{"formula": "Nb2Mo2S3Se5", "sg": "P3m1", "xc": "optB86b-vdW", "calculated band gap [eV]": 0.00}
{"formula": "alpha-silicon nitride", "case": "-0.8% uniaxial deformation along [0001]", "measured": "unstrained Si3N4 (P31c): volume = 10.49 Å³/atom (diffraction)", "xc": "PET-OMAD-S+D3(BJ) (machine-learned potential)", "volume [Å³/atom]": 10.4}
{"formula": "CoPtPAs", "sg": "Pmm2, #25", "xc": "TPSS", "density of states within about 0.2 eV of the Fermi level [states/eV per atom]": 0.610}
{"formula": "LiBiO2", "sg": "R-3m, #166", "xc": "PBE", "lowest optical phonon at the zone centre (negative if imaginary) [cm⁻¹]": -179.5}
{"formula": "S", "sg": "P3221", "measured": "S (Fddd): volume = 25.32 Å³/atom (diffraction)", "xc": "PBEsol", "remark": "doubtful", "volume [Å³/atom]": 24.1}
{"formula": "InAlO3", "sg": "R32, #155", "xc": "r2SCAN", "mean electron mass [m_e]": 0.28}
{"formula": "Ta2NbN3", "sg": "P-6m2, #187", "case": "+1.6% uniaxial deformation along [1-100]", "xc": "PBE", "density of states within about 0.2 eV of the Fermi level [states/eV per atom]": 0.054, "energy relative to the unstrained cell [meV/atom]": 4.615, "uniaxial stress, positive in tension [GPa]": 8.369}
{"formula": "Cu2GeO2", "sg": "C2/c, #15", "xc": "PBE", "remark": "doubtful", "hole mass (harmonic mean over directions) [m_e]": 1.374}
{"formula": "Ca2ScTaO6", "sg": "P4/mmm, #123", "xc": "PBE", "remark": "doubtful", "hole mass (harmonic mean over directions) [m_e]": 1.425}
{"formula": "Si5CGe4", "sg": "Imm2", "case": "+1.5% biaxial strain in the (001) plane", "xc": "r²SCAN+rVV10", "energy relative to the unstrained cell [meV/atom]": 4.716, "mean in-plane stress, positive in tension [GPa]": 2.668}
{"formula": "Cr2WMoN4", "sg": "P3m1, #156", "case": "-2.4% equibiaxial strain in (0001)", "xc": "PET-OMat-S (machine-learned potential)", "energy relative to the unstrained cell [meV/atom]": 21.82, "mean in-plane stress, positive in tension [GPa]": -16.64}
{"formula": "InGaSSe", "case": "2D sheet, uniaxially strained by +2% along a shortest lattice vector", "xc": "LDA (VWN)", "calculated band gap [eV]": 1.10}